DFT results

triclinic NaLiAl₃SbTe₄ (space group P1, No. 1) was studied in r2SCAN+rVV10, where its magnetic moment equals 0.00 μ_B/atom. Within r2SCAN, hydrogen in an interstitial position (Hᵢ) in tetragonal Co₃₉Ni₄₀ (space group I4/m, No. 87) is found to have a single-atom hydrogen binding energy in the host of 0.10 eV, a volume occupied by a single inserted H atom of 1.9 Å^3, a M_tot(host cell + one H atom) − M_tot(host cell) of -0.23 μB and a drop in the cell's total magnetization with one H atom added of 0.23 μB. CoNi2Ga3 (space group P-3m1) was studied in r2SCAN, where its crystal density equals 8.91 g/cm³, its E_hull (compound itself excluded from the hull) equals 59 meV/atom, its crystal binding energy relative to isolated atoms equals 4.05 eV atom⁻¹ and its DOS at the Fermi level equals 0.34 per eV per atom. Carbon in an interstitial position (Cᵢ) in tetragonal LaNi₉Ge₂ (space group I4₁/amd, No. 141) was studied in r2SCAN, where its single-atom carbon binding energy in the host equals -0.13 eV, its volume occupied by a single inserted C atom equals 7.4 Å^3 and its M_tot(host cell + one C atom) − M_tot(host cell) equals 0.00 μB. Within r2SCAN+rVV10, orthorhombic K₂BeTiO₄ (space group Pca2₁, No. 29) is found to have a crystal density of 3.02 g/cm³, an E_hull (compound itself excluded from the hull) of 45 meV/atom and a crystal binding energy relative to isolated atoms of 5.49 eV atom⁻¹. Ba3Ta6Si4O26 (space group P-62m) was studied in r2SCAN, where its shear modulus μ equals 83 GPa and its Young's modulus of elasticity equals 199 GPa. Within r2SCAN, Ba4Ir9O27 (space group P-3m1) (remark: the magnetic order is undecided) is found to have a magnetic moment of 0.03 μ_B/atom. tetragonal TiNbWBi (space group P4/nmm, No. 129) was studied in r2SCAN, where its shear modulus μ equals 25 GPa and its Young's modulus of elasticity equals 67 GPa. monoclinic SrGa₂SiO₆ (space group P2₁/c, No. 14) was studied in r2SCAN, where its cell volume per atom equals 11.7 Å^3/atom. Zinc-site lithium (Li_Zn) in cubic ordered ZnTe₀.₇₅Se₀.₂₅ (space group P4̄3m, No. 215) was studied in a hydrogen-like model (on r2SCAN+rVV10's band mass) (remark: a hydrogen-like estimate), where its depth ΔE of the deepest defect level from the closer of E_c and E_v equals 0.08 eV and its acceptor charge transition level referenced to the VBM equals 0.08 eV. orthorhombic AgBiO₃ (space group Pnn2, No. 34) was studied in r2SCAN, where its formation enthalpy equals -0.57 eV atom⁻¹. a cubic ZrTc(111) slab (space group Pm3̄m, No. 221) was studied in r2SCAN, where its work function Φ equals 3.79 eV. tetragonal CsRh₂₈Te₄ (space group P4/mmm, No. 123) was studied in r2SCAN, where its crystal density equals 9.72 g/cm³, its E_hull (compound itself excluded from the hull) equals 26 meV/atom, its crystal binding energy relative to isolated atoms equals 5.03 eV atom⁻¹ and its DOS at the Fermi level equals 1.01 per eV per atom. NaZr2BTe2 (space group P-3m1) was studied in r2SCAN+rVV10, where its crystal density equals 5.88 g/cm³, its crystal binding energy relative to isolated atoms equals 5.00 eV atom⁻¹ and its DOS at the Fermi level equals 0.268 per eV per atom. Within r2SCAN, orthorhombic MgSiN₂ (space group Pmc2₁, No. 26) is found to have a shear modulus μ of 97 GPa and a Young's modulus of elasticity of 247 GPa. Experimentally, MgSiN2 (Pna21) has a shear modulus of 113 GPa (powder) and a Young's modulus of 281 GPa (powder). Within r2SCAN, a tetragonal ScVRu₂(111) slab (space group P4/mmm, No. 123) is found to have a work function Φ of 4.14 eV. Within HSEsol, monoclinic Mg₁₂Cd₅InSe₆S₁₂ (space group Cm, No. 8) is found to have a theoretical band gap of 1.03 eV. rhombohedral MgAl₂V₃O₈ (space group R3̄m, No. 166) was studied in r2SCAN, where its B_0 equals 209 GPa. tetragonal BaScGe (space group I4/mmm, No. 139) was studied in r2SCAN, where its B_0 equals 30 GPa. Within r2SCAN, rhombohedral Sr₃Lu₄O₉ (space group R32, No. 155) is found to have a B_0 of 126 GPa. Within HSE06, as a correction to r2SCAN, a trigonal Sr₃Ga₃TaSi₂O₁₄(101̄0) slab (space group P321, No. 150) (against: SiC) is found to have an E_vac − E_VBM (HSE06) of 8.03 eV and an electron affinity (EA) from the HSE06 hybrid functional of 2.23 eV. Within PBEsol, orthorhombic Rh₂Pd₅Au₆Hg₂Cd₁₂ (space group Cmmm, No. 65) is found to have a theoretical band gap of 0.00 eV. Within HSE06, rhombohedral ordered In₀.₆Ga₀.₄As (space group R3m, No. 160) is found to have a theoretical band gap of 0.41 eV. Within r2SCAN, tetragonal Rb₂WO₄ (space group I4/mmm, No. 139) is found to have a formation enthalpy of -2.23 eV atom⁻¹. Within r2SCAN, tetragonal TiSi₂ (space group I4/mmm, No. 139) is found to have a maximum magnetic moment on an individual atom of 0.27 μB, a magnetization of 0.00 T, a magnitude of the spin polarization at the Fermi level of 0.00 % and an energy of the lowest non-ferromagnetic order relative to the ferromagnetic state of -6 meV per magnetic atom. The (100) surface of Ti3Al5 (space group C2/m) was studied in r2SCAN, where its γ_surf equals 1.62 J/m2. tetragonal ScMg₂Rh₂ (space group I4/mmm, No. 139) was studied in r2SCAN, where its shear modulus μ equals 52 GPa and its Young's modulus of elasticity equals 132 GPa. Within r2SCANh, a neutral oxygen monovacancy (V_O) in trigonal PbCdTeO₆ (space group P312, No. 149) (O-rich) is found to have a formation energy of 2.40 eV. a tetragonal SrAgCuSiTe₄(001) slab (space group I4̄, No. 82) was studied in r2SCAN, where its γ_surf equals 0.27 J/m2. rhombohedral Ti₉Ta₁₁Sn₂Ge₆C₁₆ (space group R3̄m, No. 166) was studied in PBEsol, where its formation enthalpy equals -0.71 eV atom⁻¹. Within r2SCAN, a hexagonal Fe₂B(112̄1) slab (space group P6̄2m, No. 189) (slab: large) is found to have a r²SCAN ΔE_ads(O) of -1.41 eV. Within LDA, NiB2 (space group Pmmn) is found to have a cell volume per atom of 7.6 Å^3/atom.